Computed values

| formula | space group | system | method | remark | result | experiment |
|---|---|---|---|---|---|---|
| reaction Pt(acac)2* + H* → Pt(acac)* + Hacac* on Si-terminated PtSi(011) (axes b < a < c) | - | Hacac: acetylacetone (enol), acac: acetylacetonate | RPBE//rev-vdW-DF2 | a much lower path may exist; DFT didn't follow the whole path | barrier height from the separately adsorbed reactants 1.97 eV | - |
| a-InGaZnO₄ (low density, 4.75 g/cc) | - | O vacancy holding one H (charge -1; with two electrons trapped on metals) | r²SCAN | not checked against measurements; a learned potential made the glass; without the cell's charged background, about 0.2 eV higher per unit of positive charge; with the core hole its sign may differ; some sites may ionize in a larger cell; some sites aren't minima in HSE06; some sites include a lasting rearrangement of the glass; most sites are probably less stable than at charge +1 | defect-induced change in the average initial-state 1s binding energy of the same oxygen atoms within 4 Å of the defect (mean across 24 sites) -0.13 eV; initial-state O 1s core-level shift (CLS) in binding energy, averaged over O within a 4 Å radius of the defect versus the same atoms in the pristine host, lowest among 24 defect sites -0.39 eV; initial-state O 1s core-level shift (CLS) in binding energy, averaged over O within a 4 Å radius of the defect versus the same atoms in the pristine host, highest among 24 defect sites 0.17 eV | - |
| polar o-HfO₂ co-doped on the cation sublattice with In (6.25%) and Nb (6.25%) | - | zero external stress, random alloy modelled by one Hf₂₈In₂Nb₂O₆₄ SQS | DFT-LDA | not checked against measurements | mean electronic dielectric constant 5.28 | - |
| e + Mn(CO)₃ → CO + Mn(CO)₂+ + 2e (dissociative ionization, gas phase) | - | - | PBE0-D3(BJ)//ωB97X-D3(BJ) | not checked against measurements | thermochemical onset at 0 K 7.61 eV | - |
| MgO | Fm-3m | S on O's site, in its lowest form at each charge | DD-r2SCAN | not checked against measurements | charge-state transition level (+/2+) referenced to the VBM 1.40 eV; pressure coefficient of ε(+2/+1) − EV -30 meV/GPa; linear pressure coefficient of E_CBM − ε(+2/+1) 94 meV/GPa | - |
| clean TiN(100) | - | reaction [C4H4N]* + Ru(tmm)(CO)3 → [C4H4N]Ru(tmm)(CO)2* + CO (Ru(tmm)(CO)3 = tricarbonyl(trimethylenemethane)ruthenium) at a full inhibitor layer of pyrrole (bound by pyrrole → C4H4N* + ½ H2; 3.9 per nm²), in-plane cell area 1.78 nm², pressure of the gas 10 Pa | transition-state theory on r2SCAN+rVV10 | not checked against measurements; a higher saddle may lie on the way; from a constrained structure, not a true saddle; with estimated vibrations | Arrhenius Ea of the reaction from the adsorbed state at 250 °C 2.60 eV; log10(A / s⁻¹) for the reaction from the adsorbed state at 250 °C 13.1; log10 k_fwd (k_fwd in s⁻¹, adsorbed reactant) at 250 °C -12.0; base-10 logarithm of the reactive sticking coefficient, 250 °C -21.2 | - |
| I⁺ fragment ion production via e⁻ + FeI(CO) → Fe(CO) + I⁺ + 2e⁻ in the gas phase | - | - | r2SCAN-D4//ωB97X-D3(BJ) | not checked against measurements; includes a large, rough spin-orbit shift; a ground state's spin is unsure | thermochemical onset at 0 K 14.03 eV | - |
| the gas-phase reaction ScEt3 → ScHEt2 + C2H4 | - | - | PBE0-D3(BJ) | not checked against measurements; the saddle lies below the separated products | one-step enthalpy of the transition state relative to the reactants at 298 K 80.7 kJ mol⁻¹; single-step entropy of activation, ΔS‡, at 298 K and 1 bar -24 J/(mol K) | - |
| adlayer of CH₃ on the Si termination of NbSi₂(101̄2) | - | simulation cell of 1.53 nm² in the surface plane | RPBE//rev-vdW-DF2 | not checked against measurements; the surface itself rearranges; at best metastable in rev-vdW-DF2; may be far too high, as forms that rebuild the surface were set aside | mean energy of adsorption per adsorbed species at 11.1 nm⁻² (more negative = stronger binding, zero = unbound) -1.17 eV; mean energy of adsorption per adsorbed species at 11.7 nm⁻² (more negative = stronger binding, zero = unbound) -1.01 eV | - |
| hexagonal LuCuSi | P6₃/mmc | - | r²SCAN | - | cell length a 4.061 angstrom; c lattice constant 7.292 angstrom | a = 4.13, c = 7.04 Å (diffraction) |
| a free-standing (001) film of 3 cation layers cut from polar orthorhombic (Pca21) HfO2 | - | polar axis c, with 1 × (OH⁻ added on the positive face and H⁺ added on the negative face) per 26 Å² cell | r2SCAN on r2SCAN+rVV10 geometries | not checked against measurements; sensitive to the arrangement of H | vacuum-level shift on going from the negatively to the positively polarised face -0.25 eV | - |
| isolated Cu adatom on one pseudomorphic Cu layer grown on Ru(0001) | - | - | RPBE | not checked against measurements; the added element's arrangement is assumed | lowest hopping diffusion barrier 0.080 eV | - |
| α-cristobalite SiO₂(101) with an F coverage of 4.9 nm⁻² | - | ligand transfer F* + BCl3 → Cl* + BFCl2, which hands Cl to a top Si atom (originally bonded to 3 O and 1 F), lateral cell area of 1.63 nm² | transition-state theory on ωB97M-V//r2SCAN+rVV10 with a CCSD(T) cluster correction | r2SCAN+rVV10 missed its lab check on barriers | log10 of the rate in s⁻¹ at which a free site reacts over the barrier with the gas at 1 Torr, 150 °C -14.7; log10 of the rate in s⁻¹ at which a free site reacts over the barrier with the gas at 1 Torr, 250 °C -11.7; log10 of the rate in s⁻¹ at which a free site reacts over the barrier with the gas at 1 Torr, 350 °C -9.7; log10(k/s⁻¹) from the adsorbed state at 150 °C -7.4; log10(k/s⁻¹) from the adsorbed state at 250 °C -3.9; log10(k/s⁻¹) from the adsorbed state at 350 °C -1.4 | - |
| sapphire (Al₂O₃) | - | Ar interstitial defect | r²SCAN | the guest may have taken a host atom's site; this charge state isn't settled | nearest-neighbour Ar–Al distance, charge state +4 2.19 angstrom | - |
| acetylacetone (enol) adsorbed on a free monolayer of WS2 | - | molecular adsorption, coverage 0.72 nm⁻² | ωB97M-V//r2SCAN+rVV10 | not checked against measurements | adsorption energy E_ads (negative = exothermic) -0.66 eV | - |
| one Fe atom on a free-standing octahedral (1T) ZrS₂ monolayer missing one S atom from the upper face and a nearest S atom from the lower face | - | - | rev-vdW-DF2 on r2SCAN+rVV10 geometries | not checked against measurements; the empty opening is metastable; assumes that the spin changes freely | cross-layer diffusion barrier starting at the landing site 1.17 eV | - |
| the aqueous cleavage of the Hf-N bond of Hf(NH2)3-NHHf(NH2)3 (a cluster model of a nitrogen-rich nitride of Hf) by H2O2 (keeping its O-O bond) | - | 3 further explicit waters, etchant at 1 mol/L, a path on which the metal first binds the new group | ωB97M-V/SMD//B3LYP-D4 | this method missed its lab check; includes the metal's uptake of water; the metal may hold too few waters; forms with a further bridge, which can be much lower, were left out | electronic energy of the post-reaction complex with respect to the separated reactants -561.5 kJ mol⁻¹ | - |
| InGaZnO₄ (R3m) with [Sn_Ga] = 4.9×10²⁰ cm⁻³ (4% of all Ga sites) | - | Ga/Zn layer-ordered crystal, periodic neutral dopants, pristine r2SCAN cell, no SOC | LAK on r2SCAN geometries | the same calculation in HSE06 missed its lab check | computed change in Eg with doping (host-like valence edge to host-like conduction edge) -0.062 eV | - |
| triclinic HfZrO₄ | P1̄ | substitutional Si on the Hf site, chemically ordered alloy, elemental reservoirs (Δμi = 0 for all species) | HSE | a hybrid suits this metal reservoir poorly; not checked against measurements | formation energy at the VBM for charge state -2 14.37 eV | - |
| the gas-phase ion-pair formation e⁻ + CH2OH → HOCH⁺ + H⁻ + e⁻ | - | parent molecule: hydroxymethyl radical | B2GP-PLYP-D3(BJ)//ωB97X-D3(BJ) | not checked against measurements | thermochemical onset at 0 K 11.74 eV | - |
| NH₂/H-terminated AlN(101̄0) (one NH₂ on each surface Al, one H on each surface N) | - | band of the antisymmetric Al-N stretch of NH bonded to three Al (mixed with the skeletal bend at NH bonded to three Al; one mode per cell) at the reacting site after the step N-H* + HfCl4 → N-HfCl3* + HCl, lateral cell size 0.9 nm² | GGA-PBEsol | not checked against measurements; the product may have lower forms; less sure, as it couples to atoms that were held; rough, from few k-points | integrated IR absorption intensity per cell, summed over both in-plane polarisations 130 km/mol | - |
| added Sn atom in a-AlN | - | charge state q = +1, electron chemical potential at midgap, average over the cells' most stable sites | r²SCAN | not checked against measurements; a learned potential made the glass; the glass settled further in some cells | solution energy relative to bulk Sn 2.61 eV; formation energy with μ_Sn set to the energy of an isolated Sn atom -0.52 eV | - |
| monoclinic ZrO2 | P21/c | interstitial Zr, in its lowest form at each charge | r²SCAN | not checked against measurements | relaxation volume for q = +3, EF at the VBM 19.0 Å³; relaxation volume ΔV_rel of the +3 charge state, Fermi energy at the conduction band edge 19.3 Å³ | - |
| gas-phase fragmentation of the SO₂Br⁻ anion to SO₂⁻ and atomic bromine | - | - | ωB97M-V//ωB97X-D3(BJ) | not checked against measurements | ΔE_diss(0 K) 2.93 eV | - |